Computed values

| Compound | Space group | System | Method | Remark | Result | experiment |
|---|---|---|---|---|---|---|
| CoRhNi<sub>2</sub>Cu<sub>2</sub> | Pmm2 | 2 + 2 superlattice | PET-OMat-S (machine-learned potential) | - | volume 11.8 Å3/atom | - |
| tetragonal PbTiO<sub>3</sub> | P4mm | - | DFT (PBE) | - | volume 14.1 Å3/atom | volume 12.62 Å³/atom (298 K, diffraction) |
| PdIr | P-6m2 | 3 + 3 superlattice | PET-OMAD-S (machine-learned potential) | - | ΔE<sub>f</sub> 0.07 eV atom⁻¹ | - |
| Sc<sub>2</sub>InN<sub>3</sub> | P3m1 | - | DFT (PBE) | - | effective mass of electrons 0.27 m₀ | - |
| B2 LiMg | Pm-3m | - | vdW-DF | - | ν<sub>H</sub> 0.210; longitudinal wave velocity of the polycrystalline aggregate 6.272 km/s; transverse wave speed c<sub>T</sub> in a polycrystalline solid 3.802 km/s; θ<sub>D</sub>^el 456.3 K | - |
| Ni2AgCuSn4 | P2/m | - | PW91 | - | calculated band gap 0.00 eV | - |
| BiSbTe<sub>3</sub> | - | nanosheet | PBE+D3 | - | ΔE<sub>f</sub> -0.11 eV atom⁻¹ | - |
| TiReS<sub>2</sub>Te<sub>2</sub> | P3m1 | - | rev-vdW-DF2 | - | mean density of states in a window of roughly ±0.4 eV centred on E<sub>F</sub> 0.822 states/eV per atom | - |
| L10 CuNi | - | 1 + 1 superlattice | rSCAN | doubtful | mean density of states in a window of roughly ±0.4 eV centred on E<sub>F</sub> 1.101 states/eV per atom | - |
| MoWRu<sub>4</sub>Co<sub>2</sub> | P-6m2 | 1 + 1 superlattice | DFT (PBE) | - | net magnetization 0.38 μB per atom | - |
| CsNiCl3-type CsCdBr<sub>3</sub> | - | - | PBE+D3(BJ) | doubtful: it includes the strain energy of another functional's geometry | ΔE<sub>f</sub> -1.48 eV atom⁻¹ | formation enthalpy -743 kJ/mol (powder, 298.1 K, solution calorimetry) |
| W<sub>2</sub>TiRuIr<sub>4</sub> | Pmm2 | 1 + 1 superlattice | DFT (PBEsol) | - | volume 14.4 Å3/atom | - |
| Zr<sub>3</sub>CN | R32 | - | MACE-MPA-0 (machine-learned potential) | - | ΔE<sub>f</sub> -1.11 eV atom⁻¹ | - |
| TaNbPb<sub>2</sub>S<sub>4</sub> | P-3m1 | 2 + 2 superlattice | PET-OMAD-S (machine-learned potential) | - | ΔE<sub>f</sub> -0.97 eV atom⁻¹ | - |
| GeBi2Te4 | - | sheet, two layers, turned 180°, Te over a deeper Te | rev-vdW-DF2 | - | calculated band gap 0.71 eV | - |
| InBN<sub>2</sub> | P3m1 | - | MACE-MPA-0 (machine-learned potential) | - | ΔE<sub>f</sub> 0.13 eV atom⁻¹ | - |
| SnMgSi<sub>2</sub>N<sub>4</sub> | Cm | - | DFT (r2SCAN) | - | volume 12.0 Å3/atom | - |
| Sn<sub>4</sub>S<sub>2</sub>SeTe | Pm | - | WC | doubtful: the gap is so narrow that the bands may be inverted | effective mass of electrons 0.19 m₀ | - |
| SnTe<sub>2</sub> | - | nanosheet, two layers, turned 180°, Te over Sn | PBE+D3(BJ) | - | adhesion energy between the two layers 0.482 J/m^2 | - |
| VTeSe | - | nanosheet, two layers, turned 180°, Se over V | PBE+D3(BJ) | - | net magnetization 0.30 μB per atom | - |
| Cu<sub>2</sub>PdSn | Pmn2<sub>1</sub> | - | DFT (r2SCAN) | - | mean density of states in a window of roughly ±0.4 eV centred on E<sub>F</sub> 0.327 states/eV per atom | - |
| SbBiSeTe2 | - | sheet, two layers, turned 180°, Te over Se | PBEsol+D3 | - | adhesion energy between the two layers 0.439 J/m^2 | - |
| Al<sub>2</sub>SeS | - | nanosheet | PBE+D3(BJ) | - | ΔE<sub>f</sub> -0.73 eV atom⁻¹ | - |
| ZrAlFe4 | F-43m | 1 + 1 superlattice | DFT (PBEsol) | - | net magnetization 0.96 μB per atom | - |
| TaWGeSi<sub>3</sub> | Cm | - | DFT (PBEsol) | - | ΔE<sub>f</sub> -0.39 eV atom⁻¹ | - |
| Fe<sub>4</sub>Co<sub>2</sub>AgAu | Pmmm | 1 + 1 superlattice | DFT (PBE) | - | mean density of states in a window of roughly ±0.4 eV centred on E<sub>F</sub> 0.825 states/eV per atom; spin polarization near the Fermi level -57.06 %; maximum local spin moment 2.703 Bohr magnetons | - |
| SbGaSe<sub>2</sub>Te | - | nanosheet, two layers, parallel, Se over Te | PBEsol+D3 | doubtful | workfunction 4.12 eV | - |
| VS2 | - | sheet, two layers, turned 180°, S over V | DFT (LDA) | doubtful | workfunction 6.28 eV | - |
| PtSSe | - | nanosheet, two layers, parallel, S over Se | PBE+D3(BJ) | doubtful | E<sub>vac</sub> − E<sub>CBM</sub> 4.11 eV | - |
| GeSb<sub>2</sub>Te<sub>4</sub> | - | nanosheet, two layers, turned 180°, Te over Te | DFT (LDA) | doubtful | workfunction 4.44 eV | - |
| CdInAlS<sub>4</sub> | - | nanosheet | r2SCAN+rVV10 | doubtful: it includes the strain energy of another functional's geometry | ΔE<sub>f</sub> -0.91 eV atom⁻¹ | - |
| SnS<sub>2</sub> | - | nanosheet, two layers, turned 180°, S over S | r2SCAN+D3(BJ) | - | E<sub>vac</sub> − E<sub>CBM</sub> 5.28 eV | - |